With r2SCAN, we obtain for EuLaPt2Zn2 (space group #164) an atomic volume of 22.1 Å3/atom. With PET-MAD-S 1.6 (machine-learned potential), we obtain for Mg2Sc2Au2AgZn (space group P-4m2) a bulk modulus K of 78 GPa. Calculations on LaTaN2O (space group Ima2) with DSH+SOC yield a calculated direct band gap of 2.391 eV. Experimentally, LaTaN2O (alloy, Imma) has a band gap of 2.0 eV (optical measurement). Calculations on Nb2Co3Ni3 (space group C222) with LDA yield an atomic volume of 11.6 Å3/atom. With HSE06, we obtain for HfTaTi2N4 (space group #25) a calculated energy band gap of 0.00 eV. With HSE06, we obtain for NbV2Si6 (space group #21) an atomic volume of 13.1 Å3/atom. Calculations on Ba6NaCd2In3 (space group #71) (+1% isotropic strain within the (010) plane) with PBEsol yield an atomic volume of 37.3 Å3/atom. With TM, we obtain for Ag2SO2 (space group #43) an electronic DOS in a window of about ±0.4 eV centered on the Fermi energy of 0.422 states/eV per atom. Calculations on LaPbO2Cl (space group P21/m) with r²SCAN+rVV10 yield a hole eff. mass (directional harmonic avg.) of 1.526 m₀. Calculations on Ra2AsI (space group #166) (uniaxial strain ε = -3% along [11-20]) with r²SCAN+D3(BJ) yield an atomic volume of 44.7 Å3/atom. With r2SCAN, we obtain for CaYAuTe3 (space group Cmcm) a hole eff. mass (directional harmonic avg.) of 0.319 m₀ and a highest Γ-point phonon frequency of the simulation cell of 178.7 cm^-1. With r²SCAN+rVV10, we obtain for ZrPt2S2Se4 (space group #156) (applied [11-20]–[1-100] shear of +4.5%) an electronic DOS in a window of about ±0.2 eV centered on the Fermi energy of 0.102 states/eV per atom, an energy relative to the unstrained structure of 7.805 meV per atom and a shear stress σ_s of 2.567 GPa. With PBEsol, we obtain for SrZn2As2 (space group #164) an elastic stiffness coefficient c33 of 108.0 GPa, an elastic stiffness coefficient c44 of 21.07 GPa, a Poisson's ratio from the Hill-averaged bulk and shear moduli of 0.277, a polycrystalline P-wave velocity of 4.310 km s⁻¹, a polycrystalline transverse sound velocity of 2.395 km s⁻¹ and a θ_D^el of 283.9 K. Calculations on Zn6S3TeSe2 (space group #5) with PBEsol yield a CBM effective mass of 0.13 m₀. Calculations on MnFe2Al3 (space group #123) with PBEsol yield a bulk modulus K of 176 GPa. Calculations on HfTi2S6 (space group P-31m) (-1.5% biaxial strain in the (0001) plane, other dimensions held) with r²SCAN+D3(BJ) yield a lowest zone-center optical phonon frequency (negative if imaginary) of 74.73 cm^-1. With HISS+SOC, we obtain for LiAgZnSiSe4 (space group #82) a calculated energy band gap of 2.58 eV. Calculations on TiPtS2Se2 (space group #164) with r²SCAN+D3(BJ) yield a mass density of 6.247 g/cm³, a ⟨d_NN⟩ of 2.470 angstrom, a cell length a of 3.569 angstrom, a length of lattice vector c of 11.21 angstrom and a mean Ti-site bond distance (CN = 6) of 2.458 angstrom. Calculations on CsSrH2F (space group #123) with r²SCAN+D3(BJ) yield an atomic volume of 22.0 Å3/atom. Calculations on InAlCl6 (space group C2) with HSE06+BSE yield an E_b (lowest direct exciton) of 1.310 eV, an E_X (lowest bright state) of 4.274 eV and a real part of the complex refractive index at 589 nm with excitonic effects of 1.943. With MACE-MPA-0 (machine-learned potential), we obtain for tetragonal Mn3Ga a lowest zone-center optical phonon frequency (negative if imaginary) of 124.7 cm^-1. Calculations on Zr6Al2GaC3 (space group #12) (-3% isotropic strain within the (001) plane) with r²SCAN+SOC yield an electronic DOS in a window of about ±0.4 eV centered on the Fermi energy of 0.385 states/eV per atom, an energy relative to the unstrained structure of 29.79 meV per atom and an average in-plane normal stress (+ tensile, − compressive) of -9.399 GPa. Calculations on Al8C2S7O (space group #8) with HSE06 yield a highest Γ-point phonon frequency of the simulation cell of 762.2 cm^-1. With r²SCAN+D3(BJ)-ATM, we obtain for PdInSn (space group #216) a calculated energy band gap of 0.00 eV.